* Sn7C in P-43m, #215: PET-MAD-S 1.6 (machine-learned potential) V/N 29.5 Å^3/atom
* Zn4SSe3 in Cm, #8: LDA mass density 5.317 g/cm³, avg. NN distance rNN 2.350 Å, cell parameter a 14.40 Å, b-axis lattice constant 3.876 Å, unit-cell parameter c 6.708 Å, angle β between the conventional lattice vectors a and c 117.8 degrees
* InAl2GaS6 in R3, #146: LDA calculated band gap Eg 1.68 eV
* Os3NiSb3As5 in Pm, #6, (001) in-plane biaxial strain of -2%: rev-vdW-DF2 (remark: doubtful) electronic density of states near the Fermi level (within about 0.4 eV) 0.264 states/eV per atom
* In2SeS in P-6m2, #187: GW (G₀W₀@PBE) calculated band gap Eg 1.09 eV
* Ga6PN5 in P31m, #157, (0001) in-plane biaxial strain of +1.5%: PBEsol out-of-plane strain ε⊥ for the (0001) orientation -0.714 %
* KBiNb2O6 in I-42m, #121: PBEsol ΔHf -2.24 eV atom⁻¹
* CaCd2P2 in P-3m1, at 6 GPa: PBE harmonic mean of the directional hole effective masses 0.195 mₑ
* Mg2Cd4HgSe7 in R3m, #160: PET-MAD-S 1.6 (machine-learned potential) ΔHf -0.89 eV atom⁻¹
* Ti8Si5Ge3 in P2/m: vdW-DF-cx electronic density of states near the Fermi level (within about 0.4 eV) 0.563 states/eV per atom
* CoNiCuSn in P2_1/m, #11, uniaxial strain ε = -0.75% along [001]: MACE-MPA-0 (machine-learned potential) V/N 13.3 Å^3/atom
* FeSbAs in Pmn2_1, #31, (001) in-plane biaxial strain of -1%: PET-OMAD-S (machine-learned potential) strain energy 3.151 meV per atom, average in-plane normal stress (+ tensile, − compressive) -3.006 GPa
* corundum-type Ti2O3 in R-3c, #167, (10-10) biaxial strain, ε∥ = +1%, ε⊥ = 0: PBEsol strain energy 3.175 meV per atom, average in-plane normal stress (+ tensile, − compressive) 4.993 GPa
* CuAl5 in Pmmn, #59, P = 4.5 GPa: PBE electronic density of states near the Fermi level (within about 0.4 eV) 0.389 states/eV per atom
* ZrS2, sheet: r2SCAN (remark: without LO-TO splitting) highest optical phonon frequency at Γ 347 cm^-1
* BaSr2Sn3O9 in P-3m1, #164: HSE06 calculated lowest direct bandgap 2.699 eV
* rocksalt LaSb, P = 1 GPa: r2SCAN (remark: doubtful) electronic density of states near the Fermi level (within about 0.2 eV) 0.081 states/eV per atom
* TmSb in P6_3/mmc, #194: MACE-MPA-0 (machine-learned potential) V/N 29.7 Å^3/atom; vs lab value: TmSb (Fm-3m): volume 29.65 Å³/atom (diffraction)
* W3MoGe3Si5 in P4mm, #99, (001) in-plane biaxial strain of +2.4%: PBEsol V/N 14.5 Å^3/atom
* HfVO4 in I-4m2, #119, ferromagnetically ordered: LAK (remark: doubtful) electronic density of states near the Fermi level (within about 0.4 eV) 0.431 states/eV per atom, spin polarisation near the Fermi level 99.94 %
* NbTaMo2 in Fm-3m, #225, (001) in-plane biaxial strain of -2%: PBEsol mass density 12.17 g/cm³, avg. NN distance rNN 2.744 Å, minimum first-shell distance around Ta 2.744 Å, largest Ta–ligand distance in the first coordination shell 2.744 Å, out-of-plane strain ε⊥ for the (001) orientation 1.702 %
* Pt2AgZn in Pmmm, -2% biaxial strain in the (100) plane: PBEsol (remark: without LO-TO splitting) highest optical phonon frequency at Γ 213 cm^-1
* Ta2NbSi6 in C222, #21: PET-OMat-S (machine-learned potential) (remark: without LO-TO splitting) highest optical phonon frequency at Γ 395 cm^-1
* zeta phase FeZn13, (001) in-plane biaxial strain of +1.5%: PBEsol electronic density of states near the Fermi level (within about 0.4 eV) 0.298 states/eV per atom, average in-plane normal stress (+ tensile, − compressive) 2.272 GPa
* CTi3O8 in R3m, #160: HSEsol calculated lowest direct bandgap 4.387 eV
* YAlO3 in R-3c, #167, uniaxial strain ε = +0.5% along [0001]: PBE strain energy 0.265 meV per atom, σ (uniaxial, tension positive) 1.632 GPa
* ScGa3O6 in Cm, #8, (001) in-plane biaxial strain of +2%: PET-OMAD-S (machine-learned potential) V/N 10.8 Å^3/atom
* Cu2HgSiTe4 in C2, #5: r2SCAN energy relative to the I-42m ordering 18.69 meV per atom
* As4SeS in P-3m1, #164: r2SCAN+rVV10 (remark: doubtful: it includes the strain energy of another functional's geometry) ΔHf -0.02 eV atom⁻¹
* NaHSeO4 in P2_1/c, #14: PBE0@PBE calculated band gap Eg 6.57 eV
* ilmenite NaSbO3 in R-3, #148: PBE elastic modulus C33 83.17 GPa, elastic modulus C44 18.02 GPa, Poisson's ratio νH in the Hill approximation 0.292, longitudinal sound speed in the polycrystalline material 4.995 km s⁻¹, S-wave velocity of the polycrystalline material 2.707 km s⁻¹, θD from elastic constants 376.4 K
* Heusler NiCo2Ge in Fm-3m, #225: PBE net magnetic moment μ 0.60 μB per atom